Computed values

compound; space group; system; experimental value; method; remark; volume per atom [A^3/atom]
monoclinic Sr₂CAs₂ClBr; Cm, monoclinic; -1% uniaxial strain along [010]; -; DFT (PBEsol); -; 28.3
monoclinic indium selenoiodide (InSeI); C2/m, monoclinic; -; InSeI (I41/a): volume 36.45 Å³/atom (diffraction); DFT-LDA; doubtful: it relaxed to a cell whose proportions differ from the given one's by over 8%; 32.2
cubic lead polonide (PbPo); F4̄3m, cubic; -; PbPo (Fm-3m): volume 35.77 Å³/atom (diffraction); r2SCAN+rVV10+SOC; -; 50.1
rhombohedral BaCaTe₂; R3m, rhombohedral; -; -; DFT (PBEsol); -; 36.3
monoclinic Sb₄S₅; P2₁, monoclinic; at 2 GPa; -; MACE-MPA-0+D3(BJ) (machine-learned potential); doubtful: it relaxed to a cell whose proportions differ from the given one's by over 8%; 24.3
trigonal VTaP₂; P3̄m1, trigonal; -; -; r2SCAN meta-GGA; -; 14.6
tetragonal HgZn₄S₅; I4̄, tetragonal; +1.6% biaxial strain in the (001) plane; -; SevenNet-0 (machine-learned potential); -; 21.7
L12 Ni₃Ga; -; -; -; PET-OMat-S (machine-learned potential); -; 11.4
monoclinic CsSnFBr₂; P2₁/m, monoclinic; at 6 GPa; -; r2SCAN+SOC; -; 25.8
tetragonal BaCd₂AgGe; I4mm, tetragonal; -; -; PET-MAD-S 1.6 (machine-learned potential); -; 25.2
monoclinic LiSc₂TaO₆; P2₁/c, monoclinic; -; -; MACE-MPA-0 (machine-learned potential); -; 11.4
orthorhombic Sn₃Si₆C; Imm2, orthorhombic; at 1 GPa; -; HSE03; -; 21.5
tetragonal BeScAlSe₄; I4̄, tetragonal; -; -; DFT (PBEsol); -; 24.0
Ba2SrNa; P4mm; -; -; PET-MAD-S 1.6 (machine-learned potential); -; 56.0
cubic NiSn₂; Fm3̄m, cubic; -; -; optPBE-vdW; -; 21.2
orthorhombic Ta₃Nb₅Au₂; Amm2, orthorhombic; at 2 GPa; -; PET-MAD-S 1.6 (machine-learned potential); -; 17.7
ScInN2; P3m1; at 12 GPa; -; DFT-LDA; -; 12.7
orthorhombic MoPtNi₂; Pmm2, orthorhombic; -; -; DFT (PBEsol); -; 12.7
triclinic LiAgHgSiSe₃Te; P1, triclinic; -; -; N12; -; 26.0
Fr2Rb2CuAg3Te4; Cm; -; -; DFT (PBEsol); -; 34.4
K2PbSeSO8; R3m; -; -; HSE06 hybrid DFT; -; 15.1
hexagonal W₂GaC; P6₃/mmc, hexagonal; at 3 GPa; -; MS-PBEl; -; 13.0
cubic ScZrW₄; F4̄3m, cubic; -1.5% biaxial strain in the (111) plane; -; HSE06 hybrid DFT; -; 18.0
monoclinic Rb₂TiF₄Cl₂; C2/m, monoclinic; -; -; DFT (PBEsol); -; 21.1